Calculated properties

The (010) surface of Y2Cu2O5 (space group C2/m) (3.9 Å film) was studied in MS-B86bl, where its calculated electronic band gap equals 0.25 eV.
Within HSE06, the (110) facet of Ni₂Ge₃O₈ (space group C2/m) (9.8 Å slab) is found to have a calculated electronic band gap of 3.59 eV.
Within HSE06, ScTiIrNi (space group F4̄3m) is found to have a calculated electronic band gap of 0.00 eV.
The (010) facet of Ga₄N₃As (space group Cm) (8.4 Å slab) was studied in LDA, where its calculated electronic band gap equals 0.50 eV.
The (112̄0) facet of In₄GaAs₃Sb₂ (space group R3m) (8.7 Å slab) was studied in HSE06, where its calculated electronic band gap equals 1.31 eV.
The (110) facet of Hf₅Zn₃ (space group P4/mmm) (6.8 Å slab) was studied in HSE06, where its calculated electronic band gap equals 0.00 eV.
Within HISS+SOC, the (11-20) surface of Al2BPAs2 (space group P3m1) (7.5 Å film) is found to have a calculated electronic band gap of 1.65 eV.
Within HSE06, Ba₆Ni₂S₃O₅ (space group C2) is found to have a calculated electronic band gap of 2.31 eV.
Within HSE06, KNa₂H₃Cl₆ (space group C2/m) is found to have a calculated electronic band gap of 6.59 eV.
Within HSE12s, Nb₂Te₃ (space group P2₁/m) is found to have a calculated electronic band gap of 0.00 eV.
BaSrSi3 (space group Amm2) was studied in HSE12s, where its calculated electronic band gap equals 0.00 eV.
Within HSE06, SmN (space group Fm3̄m) (remark: doubtful: the run may have ended in a false, metastable or unconverged electronic or spin state) is found to have a calculated electronic band gap of 0.00 eV. In experiments on SmN (Fm-3m), the optical gap is 1.3 eV (give or take 0.1, at an unstated temperature, by optical reflection and transmission, on a polycrystalline film).
Within HSE06, the (11-20) surface of TiTa2NbMo4 (space group R-3m) (6.8 Å film) is found to have a calculated electronic band gap of 0.00 eV.
Within vdW-DF3-opt2, the (10-10) surface of BaTlSb (space group P63mc) (12.6 Å film) is found to have a calculated electronic band gap of 0.34 eV.
The (100) facet of MgCu₂GeSe₄ (space group I4̄2m) (8.6 Å slab) was studied in BEEF-vdW, where its calculated electronic band gap equals 0.83 eV.
The (001) facet of simple cubic Po (9.9 Å slab) was studied in HSE12s, where its calculated electronic band gap equals 0.00 eV. In experiments on bulk Po (Pm-3m), the band gap is 0 eV (metallic, no gap).
Mo₂CoIr₂Si₄ (space group Imm2) was studied in BEEF-vdW, where its calculated electronic band gap equals 0.00 eV.
The (110) facet of LaTa₂Fe₃ (space group P4/mmm) (10.7 Å slab) was studied in HSE06, where its calculated electronic band gap equals 0.00 eV.
RuRh₂NiAl₄ (space group P4mm) was studied in HSE06, where its calculated electronic band gap equals 0.00 eV.
Within r2SCAN, the (101) surface of Pd5Ni (space group P4/mmm) (7.9 Å film) is found to have a calculated electronic band gap of 0.00 eV.
Within WC, a sheet of GaCl3 is found to have a calculated electronic band gap of 3.98 eV.
The (100) facet of LaTiPt₂Zn (space group I4̄m2) (4.0 Å slab) was studied in PBEsol, where its calculated electronic band gap equals 0.00 eV.
Within vdW-DF3-opt1, RhAg5Au3 (space group Imm2) is found to have a calculated electronic band gap of 0.00 eV.
Within HISS, EuCuGa₃ (space group I4mm) (remark: not the ground state) is found to have a calculated electronic band gap of 0.00 eV.